First-principles data

O8Se2SnTl2 in R-3m, No. 166 by SevenNet-l3i5 (machine-learned potential) => lowest optical phonon at the zone centre (negative if imaginary) -34.36 cm⁻¹
BMn2 in I4/mcm, No. 140 by HSE06 => volume 8 Å³ per atom [observed: volume 9.29 Å³/atom (diffraction)]
ordered ZnSe0.6Te0.4 in Imm2, No. 44 by r2SCAN => mean electron effective mass 0.12 electron masses
Zn5S4Te in I-4 by LDA => elastic constant C33 107.2 GPa, elastic constant C44 47.40 GPa, Poisson's ratio (Hill average) 0.308, longitudinal speed of sound in a polycrystal 5.104 km/s, transverse speed of sound in a polycrystal 2.689 km/s, elastic Debye temperature 328.7 K
AlAs2Ga3P2 in Cmm2, No. 35 by PBEsol (remark: without LO-TO splitting) => highest zone-center phonon frequency 416 cm⁻¹
CaSn2Te3 in Immm, No. 71 by PBEsol (remark: without LO-TO splitting) => highest zone-center phonon frequency 173 cm⁻¹
As5B2Ga3 in R3m, No. 160 by PBEsol => formation energy 0.0 eV per atom
Sr2TeBr2 in R-3m, +1.5% uniaxial strain along [0001] by LDA => energy relative to the unstrained cell 0.323 meV/atom, uniaxial stress, positive in tension 0.240 GPa
Hg4Se4TeZn in Imm2, No. 44 by PBEsol => bulk modulus 51 GPa
Ga4PAs2Sb in I-4, -3% uniaxial strain along [110] by PBEsol => volume 23 Å³ per atom
CaS2 in C2/c by mBEEF => volume 23 Å³ per atom
LiCu2VS3Se in Cm by r2SCAN (remark: doubtful) => hole mass (harmonic mean over directions) 0.812 m_e